Computed values

TiSnPb2O6 (space group P4/mmm) (P = 3 GPa) was studied in DFT (PBE), where its computed smallest direct gap equals 1.742 eV.

LiPb2O6I (space group Fm-3m) was studied in AM05, where its computed smallest direct gap equals 2.070 eV.

Within DFT (PBE), a nanosheet of Zr2S2SeTe (remark: doubtful: the gap is so narrow that the bands may be crossed or inverted) is found to have a computed smallest direct gap of 0.101 eV.

Ge3Si3N8 (space group C2) (-3% [001] uniaxial strain) was studied in HSE06@PBE, where its computed smallest direct gap equals 4.584 eV.

Within DFT (PBE), SnGe2C3 (space group Imm2) (lattice parameters set to SnSi2C3 values) is found to have a computed smallest direct gap of 1.587 eV.

Within HSEsol, Ti2AlCuO6 (space group R3) ((0001) biaxial strain, ε_∥ = +2.4%, ε_⊥ = 0) is found to have a computed smallest direct gap of 2.268 eV.

GeSi2N4 (space group P21/m) (+1.5% biaxial strain in the (001) plane) was studied in HSE06@PBE, where its computed smallest direct gap equals 5.258 eV.

Within DFT (PBEsol), SnHfSr2O6 (space group P4/mmm) is found to have a computed smallest direct gap of 2.736 eV.

Experimentally, Al0.5In0.5P (alloy, F-43m) has a smallest direct gap of 2.69 eV (film, 5 K). AlInP2 (space group P-4m2) (+1% [001] uniaxial strain) was studied in revPBE+D3(BJ), where its computed smallest direct gap equals 1.884 eV.

Within GW (G₀W₀@PBE), HgZnPI (space group Pmm2) is found to have a computed smallest direct gap of 2.045 eV.

Ge3ZrSn2O9 (space group Cmmm) was studied in DFT (r2SCAN), where its computed smallest direct gap equals 1.989 eV.

InAl2YN4 (space group Cmmm) was studied in DFT (r2SCAN), where its computed smallest direct gap equals 1.829 eV.

PbMgO3 (space group R3c) was studied in PBE+U, where its computed smallest direct gap equals 0.903 eV.

Within hybrid DFT (HSE06), Ca6SnGeO2 (space group P4/mmm) is found to have a computed smallest direct gap of 0.408 eV.

In the lab, Al0.5In0.5N (alloy, wurtzite, P63mc) shows an optical gap of 2.56 eV (film, sputtered on sapphire, degenerate n-type 10^20-10^21 cm-3, Burstein-Moss shifted). Within DFT-LDA, AlInN2 (space group P3m1) ((0001) biaxial strain, ε_∥ = +1.5%, ε_⊥ = 0) is found to have a computed smallest direct gap of 1.046 eV.

A nanosheet of Ga2SeS (+2% in-plane biaxial strain) was studied in PBE+D3(BJ), where its computed smallest direct gap equals 2.003 eV.

ZnBa2N2 (space group I4/mmm) (-3% (100) biaxial strain) was studied in DFT (r2SCAN), where its computed smallest direct gap equals 0.465 eV.

As measured, PbFCl (P4/nmm) has a band gap of 5.2 eV (single crystal, reflection spectroscopy). Within revPBE, matlockite (PbFCl) (space group P4/nmm) is found to have a computed smallest direct gap of 3.584 eV.

HfTiO4 (space group Cmmm) was studied in r2SCAN+D3(BJ)-ATM, where its computed smallest direct gap equals 2.665 eV.

TaMnCoAl (space group F-43m) (+1.5% uniaxial strain along [110], other dimensions held) was studied in DFT (PBE) (remark: doubtful: the gap is so narrow that the bands may be crossed or inverted), where its computed smallest direct gap equals 0.087 eV.

Within DFT (r2SCAN), yttrium orthochromite (YCrO3) (space group R-3c) ((0001) biaxial strain, ε_∥ = -1.5%, ε_⊥ = 0) is found to have a computed smallest direct gap of 2.570 eV.

Within HSE06@PBE, Hg4PbS5 (space group Imm2) is found to have a computed smallest direct gap of 1.448 eV.

Within DFT (PBE), TiSi2O6 (space group C2) is found to have a computed smallest direct gap of 4.195 eV.

VTaO5 (space group Cmcm) (P = 2 GPa) was studied in DFT-LDA, where its computed smallest direct gap equals 1.207 eV.

AlGa6InN8 (space group Cm) (-3% [100] uniaxial strain) was studied in HSE06@PBE, where its computed smallest direct gap equals 2.939 eV.

tungsten dinitride (WN2) (space group P-6m2) was studied in DFT (PBE), where its computed smallest direct gap equals 1.352 eV.

GaAlAs2 (space group P3m1) was studied in GW (G₀W₀@PBE), where its computed smallest direct gap equals 1.307 eV.

When Ba2ScTaO6 (Fm-3m) is measured, the band gap is 4.66 eV (powder, diffuse reflectance). Ba2ScTaO6 (space group P4/mmm) was studied in GW (G₀W₀@PBE), where its computed smallest direct gap equals 2.637 eV.

Sr2ZnMoO6 (space group Fm-3m) (-3% biaxial strain in the (110) plane) was studied in LDA (VWN), where its computed smallest direct gap equals 2.232 eV.

Within hybrid DFT (HSE06), MgI2 (space group P42/nmc) is found to have a computed smallest direct gap of 4.348 eV.

When WSSe (alloy, P63/mmc) is measured, the optical gap is 1.77 eV (1 layer, micro-photoluminescence peak). Within HSE06@PBE, WSSe (space group Cm) is found to have a computed smallest direct gap of 1.706 eV.

Within DFT (r2SCAN), La2BeSb2Te (space group P-6m2) (P = 3 GPa) is found to have a computed smallest direct gap of 1.017 eV.